{"compound": "SrLi4P2", "space_group": "Cmmm", "method": "LDA", "calculated band gap [eV]": 0.00}
{"compound": "Re₃Se₄Te₂", "space_group": "No. 156", "system": "at 3 GPa", "method": "LDA", "DOS near EF (about ±0.2 eV) [states/eV per atom]": 0.900}
{"compound": "Al₄In₂N₅Sb", "space_group": "No. 156", "method": "PET-OMAD-S (machine-learned potential)", "mean atomic volume [Å^3/atom]": 14.4}
{"compound": "Sb₂SSeTe", "space_group": "No. 12", "system": "-2% biaxial strain in the (100) plane", "method": "r2SCAN+D3(BJ)", "mean atomic volume [Å^3/atom]": 27.6}
{"compound": "intermetallic LaAuGa", "space_group": "No. 194", "method": "PBEsol", "remark": "without LO-TO splitting", "maximum zone-center phonon frequency (no LO-TO splitting) [cm-1]": 180}
{"compound": "intermetallic AlCo₃Ag", "space_group": "No. 160", "method": "MACE-MPA-0 (machine-learned potential)", "C44 [GPa]": 50.56, "νH": 0.312, "polycrystalline longitudinal sound velocity [km/s]": 5.316, "speed of sound (shear waves, polycrystal) [km/s]": 2.778, "Debye temperature ΘD from the average sound velocity [K]": 393.8}
{"compound": "AgBGeO₄", "space_group": "No. 82", "method": "HSE06", "E_form [eV atom⁻¹]": -1.68}
{"compound": "intermetallic MoRu₁₂", "space_group": "No. 204", "system": "-0.75% biaxial strain in the (001) plane", "method": "r²SCAN", "DOS near EF (about ±0.4 eV) [states/eV per atom]": 1.066, "strain energy [meV/atom]": 2.893, "average of the two in-plane principal stresses (tension taken as positive) [GPa]": -4.178}
{"compound": "CdHg₂Te₃ (cadmium mercury telluride)", "space_group": "No. 36", "method": "OFR2", "remark": "doubtful: it includes the strain energy of another functional's geometry", "E_form [eV atom⁻¹]": -0.26}
{"compound": "WPd7", "space_group": "I4/mmm", "method": "PET-MAD-S 1.6 (machine-learned potential)", "Hill-averaged shear modulus GH [GPa]": 72.41, "E_Hill [GPa]": 193.0, "C11 [GPa]": 265.5, "C12 [GPa]": 144.3, "C13 [GPa]": 164.4, "C33 [GPa]": 250.2}
{"compound": "intermetallic W₃Ag₂Ni", "space_group": "No. 123", "method": "HSE06", "E_form [eV atom⁻¹]": 0.64}
{"compound": "hexagonal dicobalt germanide", "space_group": "No. 194", "method": "PBEsol", "DOS near EF (about ±0.2 eV) [states/eV per atom]": 1.067}
{"compound": "Rb2ScRuO6", "space_group": "Fm-3m", "system": "on the lattice of K2ScRuO6", "method": "PBEsol", "bulk modulus B0 [GPa]": 166}
{"compound": "RuPtNiAl", "space_group": "F-43m", "method": "r2SCAN+SOC", "remark": "doubtful: the average over energy may be far from the value at the Fermi level itself, and can even change the other way", "DOS near EF (about ±0.2 eV) [states/eV per atom]": 1.379}
{"compound": "Ga₂TeS", "space_group": "No. 156", "system": "P3m1 order with 17% unlike pairs", "method": "r2SCAN+D3(BJ)", "E_form [eV atom⁻¹]": -0.54}
{"compound": "double perovskite AgScCs₂Br₆", "method": "PET-MAD-S 1.6 (machine-learned potential)", "mean atomic volume [Å^3/atom]": 33.4}
{"compound": "manganese aluminium boride MAB phase", "method": "SevenNet-0 (machine-learned potential)", "mean atomic volume [Å^3/atom]": 9.1, "experimental value": "volume 9.35 Å³/atom (diffraction)"}
{"compound": "Ba₂PbTe₃ (barium lead telluride)", "space_group": "No. 164", "method": "PBEsol", "mean atomic volume [Å^3/atom]": 39.1}
{"compound": "ZrNbC2", "space_group": "P-3m1", "method": "HSEsol", "calculated band gap [eV]": 0.00}
{"compound": "Gd₂Mn₂O₇ (gadolinium manganese oxide)", "space_group": "No. 12", "system": "-3.6% uniaxial strain along [100], other dimensions held", "method": "HSE06", "magnetic moment [Bohr magnetons per atom]": 1.82}
{"compound": "Ni₆Pt₂LaCaB₂", "space_group": "No. 191", "method": "r²SCAN", "mean atomic volume [Å^3/atom]": 13.5}
{"compound": "GaCdPTe", "space_group": "No. 160", "method": "r²SCAN", "E_form [eV atom⁻¹]": -0.33}
{"compound": "Sn₄SiGe₃", "space_group": "No. 160", "method": "r²SCAN", "lattice constant a [Å]": 4.306, "c-axis lattice parameter [Å]": 42.55, "crystallographic density Dx [g cm⁻³]": 5.256, "average nearest-neighbor distance [Å]": 2.590}
{"compound": "Mn₂Ir₃Ge (manganese iridium germanide)", "space_group": "No. 194", "method": "r²SCAN", "remark": "not the ground state", "mean atomic volume [Å^3/atom]": 15.5}